CHGNet 0.3.0 (machine-learned potential) gives GeFe₂O₄ (space group No. 227) (+1.6% uniaxial strain along [111]) a cell volume per atom of 11.1 A^3/atom. In experiments on unstrained GeFe2O4 (Fd-3m), the volume is 10.63 Å³/atom (diffraction).